Compound, Symmetry, Case, Functional, Remark, Result, observed
BaIrSiO6, P312, "+2% uniaxial strain along [11-20], other dimensions held", vdW-DF-C09, -, average DOS within approximately ±0.2 eV of the Fermi level 0.661 states/eV per atom; DOS spin polarization near EF 27.41 %; largest atomic spin magnetic moment 0.602 μB, -
Rb₂InBiI₆, R3̄, -, r2SCAN, -, volume 49 Å^3/atom, -
antiperovskite Sr3SnO, Pm-3m, -2.4% biaxial strain in the (001) plane, r2SCAN, -, lowest zone-center optical phonon frequency (negative if imaginary) 82.96 cm-1, -
Pb₂SeTe, Pmm2, "+2.4% [010] uniaxial strain, lateral dimensions fixed", LDA, -, lowest zone-center optical phonon frequency (negative if imaginary) -54.54 cm-1, -
TiVGe, P4/nmm, -, HSE06, -, elastic stiffness coefficient c33 355.1 GPa; elastic stiffness coefficient c44 100.5 GPa; ν_VRH 0.347, -
Hf3VN, Pm-3m, -, PBEsol, without LO-TO splitting, highest Γ-point phonon frequency 581 cm-1, -
Ir₂RhP₃I₅Cl, Cm, -, HSE06+D3(BJ), -, E_f -0.6 eV/atom, -
La₆IrO₁₂, R3̄, uniaxial [0001] strain of +0.8%, r2SCAN+D3(BJ)-ATM, -, magnetic moment per atom 0.2 μ_B/atom, -
MoAgZn₂, P4/mmm, -, r2SCAN+SOC, -, volume 15 Å^3/atom, -
PbSnSSe, R3m, -, HSE06, -, calculated smallest direct gap 0.306 eV, -
Ag2MgGeS2Se2, Fmm2, -, PET-OMAD-S (machine-learned potential), -, compression modulus 57 GPa, -
H₄MgCdO₄, P1, -, r2SCAN+D3(BJ)-ATM, -, volume 9 Å^3/atom, -
γ-TaNO, -, "(001) biaxial strain, ε∥ = -2.4%, ε⊥ = 0", r2SCAN, -, calculated band gap 2.6 eV, "unstrained TaNO (C2/m): optical gap 2.15 eV (roughly, at an unstated temperature)"
InAl2NAs2, Cm, at 4 GPa, r2SCAN+SOC, -, calculated band gap 0.0 eV, -
Pb3CdS2Se2, R-3m, -, HSE06, -, calculated band gap 1.0 eV, -
HfTiNbGe, P4mm, on the lattice of HfTiNbSn, MACE-MPA-0 (machine-learned potential), -, lowest zone-center optical phonon frequency (negative if imaginary) 83.93 cm-1, -
CoCu₂Al, Pmmm, -, HSE06, doubtful: it includes the strain energy of another functional's geometry, E_f 0.0 eV/atom, -
MgZn₇O₈, P3m1, +1.5% equibiaxial strain in (0001), r2SCAN, -, strain energy 3.548 meV per atom; half-trace of the in-plane stress tensor (compression negative) 3.161 GPa, -
Zr₃Sn, Pm3̄m, -, HISS, -, volume 22 Å^3/atom, Zr3Sn (Pm-3n): volume 22.31 Å³/atom (diffraction)
Rb₃WO₃F₃, R3, -, PBEsol, -, static k value 8, -
Ti₂SnSe₆, P3̄m1, -, r2SCAN+D3(BJ), -, mass density 5.417 g/cm³; avg. NN distance rNN 2.602 Å; unit-cell edge length a 3.649 Å; length of lattice vector c 18.30 Å; average distance from the Ti site to its 6 nearest neighbors 2.572 Å, -
Ca₂NF, Fd3̄m, -, HSE06, -, E_f -2.1 eV/atom, -
Hf₂ZrN, Cmmm, -, optB86b-vdW, -, E_f -1.1 eV/atom, -
SrNiCu2, R-3m, -, SevenNet-0 (machine-learned potential), -, lowest zone-center optical phonon frequency (negative if imaginary) 69.49 cm-1, -
Pb₃SnS₄, C2/m, -, HISS, -, calculated band gap 0.6 eV, -
TiTa₄Mo, C2/m, uniaxial [100] strain of -0.75%, r2SCAN+D3(BJ)-ATM+SOC, -, average DOS within approximately ±0.2 eV of the Fermi level 1.208 states/eV per atom; strain energy 0.533 meV per atom; uniaxial stress σ (positive in tension) -1.330 GPa, -
zinc-blende ZnSe, F-43m, -0.5% uniaxial strain along [110], PBEsol, -, volume 22 Å^3/atom, unstrained ZnSe (F-43m): volume 22.76 Å³/atom (diffraction)
LaTaO₄, Cmc2₁, -2.4% equibiaxial strain in (010), PBEsol, without LO-TO splitting, highest Γ-point phonon frequency 830 cm-1, "unstrained LaTaO4 (P21/c): highest zone-centre phonon 832 cm⁻¹ (polycrystal, 97.5% dense, infrared reflectivity fit)"
hcp Ni, P63/mmc, -, LDA, doubtful, average electron speed at the Fermi level 2.028 10⁵ m/s, -
ZrPbO4, I-4m2, -, rSCAN, -, calculated smallest direct gap 2.341 eV, -
Fe₅Ni, P4/mmm, uniaxial [001] strain of +3%, HISS, not the ground state; doubtful: the cell isn't fully relaxed, magnetic moment per atom 2.6 μ_B/atom, -
Hf₂Mo₃Pt, R3̄m, -, r2SCAN, -, mass density 13.20 g/cm³; avg. NN distance rNN 2.758 Å; unit-cell edge length a 5.161 Å; length of lattice vector c 13.75 Å; average distance from the Mo site to its 6 nearest neighbors 2.631 Å, -